Calculations on cubic Hf2SiGe in Fm-3m (P = 12 GPa) with PBEsol yield a density of states within about 0.2 eV of the Fermi level of 1.108 states/eV per atom and a mean Fermi velocity of 3.829 10⁵ m/s.
With r2SCAN, we obtain for tetragonal CdAl2Te4 in P-42m a bulk modulus of 34 GPa.
Calculations on trigonal MgPbZn4Te6 in P3m1 with HSE06 yield a volume of 32.3 Å³ per atom.
Calculations on orthorhombic Hf2Rh2Zn in Immm with r2SCAN yield a density of states within about 0.2 eV of the Fermi level of 0.676 states/eV per atom.
With HSE06, we obtain for hexagonal Ta2MoS4Se2 in P-6m2 (remark: doubtful: it includes the strain energy of another functional's geometry) a formation energy of -1.01 eV per atom.
Calculations on monoclinic Mo5Ni2 in C2/m (P = 6 GPa) with HSE06 yield a calculated band gap of 0.00 eV.
Calculations on hexagonal YbPt5 in P6/mmm with PBEsol yield a volume of 17.6 Å³ per atom.
With SevenNet-0 (machine-learned potential), we obtain for ZrTiN2 in P2/m an energy relative to the C2 order of 19.51 meV/atom.
Calculations on tetragonal NiPdSi in P4/nmm with SevenNet-0 (machine-learned potential) yield a shear modulus (Hill average) of 33.72 GPa, a Young's modulus (Hill average) of 95.47 GPa, an elastic constant C11 of 214.4 GPa, an elastic constant C12 of 166.2 GPa, an elastic constant C13 of 164.5 GPa and an elastic constant C33 of 301.9 GPa.
Calculations on rhombohedral RuPt2AgIr4 in R-3m with PBEsol+DMFT yield a largest lasting moment of a d shell in the paramagnet of 1.208 μB and a largest instantaneous moment of a d shell of 1.883 μB.
Calculations on rhombohedral Co2Pt2Rh3 in R3m with MACE-MPA-0 (machine-learned potential) yield a bulk modulus of 239 GPa.
With PBEsol+DMFT, we obtain for K2Li2MoO4 in C2/m a calculated band gap of 0.00 eV.
With OFR2, we obtain for trigonal V2Pt2Se5Te3 in P3m1 a net magnetic moment of 0.23 μB per atom.
With LDA+SOC, we obtain for trigonal SnPt2SSe5 in P3m1 ((0001) biaxial strain, ε_∥ = +3%, ε_⊥ = 0) a density of states within about 0.2 eV of the Fermi level of 0.162 states/eV per atom.
Calculations on NiAgPd2Sn2 in P3m1 with MACE-MPA-0 (machine-learned potential) yield a shear modulus (Hill average) of 24.66 GPa, a Young's modulus (Hill average) of 68.50 GPa, an elastic constant C11 of 161.9 GPa, an elastic constant C12 of 98.18 GPa, an elastic constant C13 of 72.27 GPa and an elastic constant C33 of 129.4 GPa.
Calculations on orthorhombic BaPbHf2O6 in Pmm2 with TPSS (remark: doubtful) yield a hole mass (harmonic mean over directions) of 1.570 m_e.
Calculations on W2VS3Se3 in Cm (+1.5% biaxial strain in the (100) plane) with rev-vdW-DF2 yield a volume of 19.4 Å³ per atom.
With SCAN, we obtain for cubic NbGaF3 in Pm-3m a formation energy of -1.71 eV per atom.
With PET-OMat-S (machine-learned potential), we obtain for C15 NbCo2 in Fd-3m (-3% [001] uniaxial strain) an energy relative to the unstrained cell of 9.115 meV/atom and a uniaxial stress, positive in tension of -7.675 GPa.
With PBEsol, we obtain for rhombohedral Cd3Be2Se4Te in R3m a formation energy of -0.46 eV per atom.
With r2SCAN, we obtain for tetragonal V2Cu5Pd in P-4m2 a formation energy of 0.11 eV per atom.
Calculations on trigonal Si3GeSn2 in P3m1 with HSE06 (remark: doubtful: it includes the strain energy of another functional's geometry) yield a formation energy of 0.17 eV per atom.
Calculations on SrPb5Te6 in C2/m (-1.5% biaxial strain in the (001) plane) with r2SCAN yield a mean electron effective mass of 0.17 electron masses.
With PET-OMat-S (machine-learned potential), we obtain for La9Co2Sn3 in P-3m1 a volume of 30.8 Å³ per atom.
Calculations on trigonal Hf3SSeTe4 in P3m1 with HSE06+D3(BJ) yield a calculated band gap of 0.00 eV.
With LDA, we obtain for D019 V3Sn in P63/mmc ((0001)-plane biaxial strain: -1.5%) a volume of 14.4 Å³ per atom. Measurements on unstrained V3Sn (P63/mmc) find a volume of 15.99 Å³/atom (diffraction).
Calculations on PtAuBi2 in P-3m1 with WC yield a formation energy of -0.20 eV per atom.
Calculations on Co4CuIn in F-43m (spins parallel) with r2SCAN yield a density of states within about 0.2 eV of the Fermi level of 0.925 states/eV per atom, a spin polarisation near the Fermi level of -56.51 % and a largest spin moment on one atom of 1.918 μB.
With mBJ, we obtain for orthorhombic LaYO3 in Imma a hole mass (harmonic mean over directions) of 1.481 m_e.
With HSE06, we obtain for cubic Rb2LiAsF6 in Fm-3m a density of 4.060 g/cm³, a mean distance to the nearest neighbour of 2.255 Å, a lattice constant a of 8.435 Å and a mean distance from the As site to its 6 nearest neighbours of 2.061 Å.
With HSE06, we obtain for tetragonal TaFe2Al in P4/mmm a formation energy of 0.09 eV per atom.
With r2SCAN, we obtain for tetragonal Al3Cu4 in I4/mmm a formation energy of -0.18 eV per atom.